Q: What does PBEsol give for Ba₃Al₂MoO₉ [P3̄m1, No. 164]?
A: The atomic volume is 12.1 Å³/atom.

Task: estimate the r2SCAN result for 2H-SiC (under biaxial strain of +0.75% in the (112̄0) plane).
Answer: lattice parameter a 3.090 Å, c-axis lattice parameter 5.085 Å, density 3.182 g/cm³, average distance from each atom to its closest neighbor 1.887 Å, shortest C–X distance (X in the first shell) 1.887 Å and largest C–ligand distance in the first coordination shell 1.909 Å
Experimentally, unstrained SiC (2H wurtzite, P63mc) has a density of 3.2 g/cm³ (single crystal, X-ray density, X-ray diffraction). Experimentally, unstrained SiC (α, wurtzite, P63mc) has a = 3.081, c = 5.039 Å.

Task: estimate the GFN1-xTB (tight binding) result for W2MoS5Te [Cm].
Answer: atomic volume 17.7 Å³/atom

Task: estimate the PET-OMAD-S+D3(BJ) (machine-learned potential) result for Al₄P₃As [R3m, No. 160] (at 2 GPa).
Answer: κ_l,avg (300 K) 37.71 W/mK, phonon thermal conductivity κ_ph in the plane normal to c at 300 K 45.05 W/mK and isotopically pure lattice thermal conductivity κ_pure at 300 K, averaged over x, y and z 37.71 W/mK

Task: estimate the SCAN result for NaNbTe₂ [P6̄m2, No. 187].
Answer: calculated minimum direct band gap 0.993 eV

Task: estimate the r2SCAN result for rutile TiO₂ [P4₂/mnm, No. 136] (sheared by +3.6% between the [110] and [001] axes).
Answer: average distance from each atom to its closest neighbor 1.939 Å, shortest O–X distance (X in the first shell) 1.930 Å and largest O–ligand distance in the first coordination shell 1.981 Å

Task: estimate the LDA (VWN) result for PdAuAgGa [I4̄m2, No. 119].
Answer: DOS within ~0.2 eV of E_F 0.419 states/eV per atom and mean Fermi velocity ⟨v_F⟩ 7.576 10⁵ m/s

Task: estimate the r²SCAN+D3(BJ) result for Mg₆Ga₂N [Fm3̄m, No. 225].
Answer: heat of formation -0.35 eV atom⁻¹

Task: estimate the PBEsol result for Cs₅F₄Cl [C2/m, No. 12] (remark: without LO-TO splitting).
Answer: maximum zone-center phonon frequency (no LO-TO splitting) 195 1/cm

Q: What does HSE06 give for Ca2NF [Fd-3m]?
A: The calculated bandgap is 3.00 eV.

Task: estimate the PBEsol result for In5P3As2 [C2] (remark: without LO-TO splitting).
Answer: maximum zone-center phonon frequency (no LO-TO splitting) 326 1/cm

Task: estimate the BEEF-vdW result for NiSn [Cmcm].
Answer: atomic volume 17.0 Å³/atom
When NiSn (P63/mmc) is measured, the volume is 18.18 Å³/atom (diffraction).

Task: estimate the LDA result for Ba₂OsO₆ [P3̄m1, No. 164].
Answer: atomic volume 13.4 Å³/atom

Q: What does HSE06 give for Cu₂SnGeTe₄ [I4̄2m, No. 121]?
A: The lowest zone-center optical phonon frequency (negative if imaginary) is 26.53 1/cm.

Q: What does HSEsol give for ZrScFePd [I4/mmm]?
A: The calculated bandgap is 0.00 eV.

Q: What does HSE06 give for In₅N₃P₂ [R3̄m, No. 166]?
A: The heat of formation is 0.34 eV atom⁻¹.

Q: What does PET-MAD-S 1.6 (machine-learned potential) give for Cs₂MgCdAsP [I2₁2₁2₁, No. 24]?
A: The B_0 is 22 GPa.

Q: What does r2SCAN give for Tl3BO3 [P63/m]?
A: The atomic volume is 20.1 Å³/atom.
In experiments on Tl3BO3 (P63/m), the volume is 20.09 Å³/atom (diffraction).

Q: What does rigid-ion Morse (force field) give for SrCaO₂ [P4/mmm, No. 123] (at 8 GPa)?
A: The lowest zone-center optical phonon frequency (negative if imaginary) is 120.7 1/cm.

Q: What does r2SCAN give for In₂Ga₂BAs₅ [I4̄m2, No. 119] (+1.5% [110] uniaxial strain)?
A: The E_strained − E_unstrained is 1.230 meV/atom and the stress along the uniaxial loading direction (positive for tension) is 1.158 GPa.

Task: estimate the LDA result for Cd₂SO [P4̄m2, No. 115] (remark: doubtful: it includes the strain energy of another functional's geometry).
Answer: alloy formation enthalpy from the F4̄3m parent compounds CdS and CdO 51.82 meV/atom

Q: What does HISS give for ZnInAlS₄ [I4̄, No. 82]?
A: The calculated bandgap is 3.91 eV.

Task: estimate the BEEF-vdW result for Ba₂AgCu [R3m, No. 160].
Answer: lowest zone-center optical phonon frequency (negative if imaginary) 49.32 1/cm

Task: estimate the LDA result for BaCaHf₂O₆ [Imm2, No. 44].
Answer: effective mass of electrons 0.82 m₀